Computed values

Within r²SCAN, Y6Al2C (Fm-3m, No. 225) is found to have an intrinsic resistivity at 300 K of 79.6 μΩ·cm. Within r²SCAN, MgLaPd2Ga (I-4m2) is found to have an intrinsic resistivity at 300 K of 27.8 μΩ·cm. Within PBEsol, Mg3Sc3Zn2Al (P-62m, No. 189) (at the lattice parameters of Mg3Y3Zn2Al) is found to have an intrinsic resistivity at 300 K of 57.1 μΩ·cm. TiPd5Sb (P4/mmm, No. 123) was studied in r²SCAN, where its intrinsic resistivity at 300 K equals 43.4 μΩ·cm. Within r²SCAN, BaMgZn (P4/nmm, No. 129) (at the lattice parameters of BaMgAu) is found to have an intrinsic resistivity at 300 K of 31.6 μΩ·cm. Within r²SCAN, HfNbC (Fmmm, No. 69) is found to have an intrinsic resistivity at 300 K of 26.9 μΩ·cm. CoTe2 (P-3m1) was studied in PBEsol, where its intrinsic resistivity at 300 K equals 22.8 μΩ·cm. Within PBEsol, CaCu2AlS4 (I-42m, No. 121) (remark: doubtful) is found to have an intrinsic resistivity at 300 K of 142.3 μΩ·cm. Within r²SCAN, NiCuIn4 (P4/mmm, No. 123) (at the lattice parameters of NiAgIn4) is found to have an intrinsic resistivity at 300 K of 7.5 μΩ·cm. GaSnO2 (R-3m, No. 166) was studied in r²SCAN, where its intrinsic resistivity at 300 K equals 7.8 μΩ·cm. Within PBEsol, Zr2NbCN (C2) is found to have an intrinsic resistivity at 300 K of 38.2 μΩ·cm. Within r²SCAN, TiTaMo4 (Cmmm, No. 65) is found to have an intrinsic resistivity at 300 K of 6.2 μΩ·cm. Within r²SCAN, ZrNbCGe (P-3m1, No. 164) is found to have an intrinsic resistivity at 300 K of 31.0 μΩ·cm. Within PBEsol, Y2Cu2Te (P-6m2, No. 187) is found to have an intrinsic resistivity at 300 K of 44.0 μΩ·cm. Within r²SCAN, MoZn (P21/m, No. 11) is found to have an intrinsic resistivity at 300 K of 19.5 μΩ·cm. CaLaIrGa (Amm2, No. 38) was studied in PBEsol, where its intrinsic resistivity at 300 K equals 47.5 μΩ·cm. Within r²SCAN, BaSrCuAg (F-43m, No. 216) (at the lattice parameters of BaSrPdAg) is found to have an intrinsic resistivity at 300 K of 29.6 μΩ·cm. Measurements on Au0.5Pt0.5 (alloy) find a resistivity of 43.5 μΩ cm (quenched single-phase solid solution, approximate maximum near 50% Au). Within r²SCAN, PtAu (P63/mmc, No. 194) is found to have an intrinsic resistivity at 300 K of 5.7 μΩ·cm. As measured, AlCu (C2/m) has a resistivity of 11.4 μΩ cm. AlCu (Cm, No. 8) was studied in PBEsol, where its intrinsic resistivity at 300 K equals 8.9 μΩ·cm. YTiNi4Ga2 (P-6m2) (on the lattice of YScNi4Ga2) was studied in r²SCAN, where its intrinsic resistivity at 300 K equals 36.7 μΩ·cm. LaZnCu4 (F-43m, No. 216) was studied in PBEsol, where its intrinsic resistivity at 300 K equals 32.0 μΩ·cm. Measurements on AlZr3 (Pm-3m) find a resistivity of 93 μΩ cm (293 K). AlZr3 (P63/mmc, No. 194) was studied in PBEsol, where its intrinsic resistivity at 300 K equals 54.6 μΩ·cm. RuPt3 (I4/mmm) was studied in r²SCAN, where its intrinsic resistivity at 300 K equals 10.9 μΩ·cm. Within PBEsol, Sc3Ru2Ir (P4/mmm) (on the lattice of Sc3Ru2Ni) is found to have an intrinsic resistivity at 300 K of 5.6 μΩ·cm. Measurements on Hf2Ge (I4/mcm) find a resistivity of 40 μΩ cm (polycrystal, 293 K, four-probe). Within PBEsol, Hf2Ge (I4/mcm, No. 140) is found to have an intrinsic resistivity at 300 K of 21.8 μΩ·cm. Within r²SCAN, Ti3LiAl2 (Cmmm) (on the lattice of Ti3ZnAl2) is found to have an intrinsic resistivity at 300 K of 33.4 μΩ·cm. Within r²SCAN, V2Ag2C (R-3m, No. 166) is found to have an intrinsic resistivity at 300 K of 40.9 μΩ·cm. Within r²SCAN, Sr2AuGe (Amm2, No. 38) is found to have an intrinsic resistivity at 300 K of 65.0 μΩ·cm. Within r²SCAN, BaZnInGa2 (Imm2, No. 44) is found to have an intrinsic resistivity at 300 K of 21.7 μΩ·cm. Within PBEsol, WSn (P6/mmm, No. 191) is found to have an intrinsic resistivity at 300 K of 22.9 μΩ·cm. AgCu2 (P63/mmc, No. 194) was studied in r²SCAN, where its intrinsic resistivity at 300 K equals 2.8 μΩ·cm. Within PBEsol, SrPdCu2 (R-3m, No. 166) is found to have an intrinsic resistivity at 300 K of 9.0 μΩ·cm.